Computed values

[HSE12s] BaMgAu2 (R-3m): volume = 27.5 Å³/atom
[HISS] InAl2BP4 (P3m1): calculated band gap = 1.23 eV
[DFT-PBEsol] SrIn4Bi2 (C2/m, No. 12) (remark: without LO-TO splitting): highest zone-center phonon = 125 cm-1
[DFT-PBEsol] ordered HgS0.8Te0.2 (R3m, No. 160): volume = 27.0 Å³/atom
[DFT-HSE06] CsC2O2 (C2/m, No. 12): calculated smallest direct gap = 4.324 eV
[DFT-r2SCAN] TiRh (P2/m, No. 10): density = 8.506 g/cm³, mean distance to the nearest neighbour = 2.612 Å, lattice constant a = 4.481 Å, lattice constant b = 2.953 Å, lattice constant c = 6.865 Å, β of the conventional cell = 103.5 ° [experimental value: TiRh (phase not stated): density = 8.31 g/cm³]
[OFR2] RhPt (R-3m) (remark: doubtful): energy relative to the P4/mmm structure = 9.82 meV/atom
[DFT (LDA)] BaZnGa2Al (I-4m2, No. 119), -1% uniaxial strain parallel to [001]: density of states within about 0.2 eV of the Fermi level = 0.329 states/eV per atom, energy relative to the unstrained cell = 0.531 meV/atom, uniaxial stress, positive in tension = -0.733 GPa
[r2SCAN+rVV10] Zn2NiCu (P4/mmm): formation energy = -0.18 eV/atom
[DFT-PBEsol] CuAl3N2S2 (P-4m2, No. 115): elastic constant C33 = 154.2 GPa, elastic constant C44 = 68.91 GPa, Poisson's ratio (Hill average) = 0.317, longitudinal speed of sound in a polycrystal = 7.677 km/s, transverse speed of sound in a polycrystal = 3.975 km/s, elastic Debye temperature = 551.9 K
[DFT-PBEsol] D022 VPt3 (I4/mmm, No. 139), -0.75% uniaxial strain parallel to [110]: volume = 14.4 Å³/atom [experimental value: unstrained VPt3 (I4/mmm): volume = 14.58 Å³/atom (diffraction)]
[HSE03] CdCuOS (P4/nmm, No. 129) (remark: doubtful: it relaxed to a cell whose proportions differ from the given one's by over 8%): volume = 17.9 Å³/atom
[HISS] MgBeZnSe3 (P3m1, No. 156), applied [1-100]–[0001] shear of +3.6%: calculated band gap = 3.64 eV
[PET-OMAD-S (machine-learned potential)] gurimite (Ba3V2O8), -0.75% uniaxial strain parallel to [1-100]: volume = 15.5 Å³/atom [experimental value: unstrained Ba3V2O8 (R-3m): volume = 15.79 Å³/atom (diffraction)]
[DFT-r2SCAN] Fr2AsCl5 (I4mm, No. 107), under biaxial strain of +1.5% in the (001) plane, other dimensions fixed: mean distance to the nearest neighbour = 2.735 Å, shortest distance from Cl to its first shell of neighbours = 2.211 Å, longest distance from Cl to its first shell of neighbours = 2.509 Å
[MACE-MPA-0 (machine-learned potential)] Ti5Mo4Al (P4/mmm, No. 123): lowest optical phonon at the zone centre (negative if imaginary) = 21.70 cm⁻¹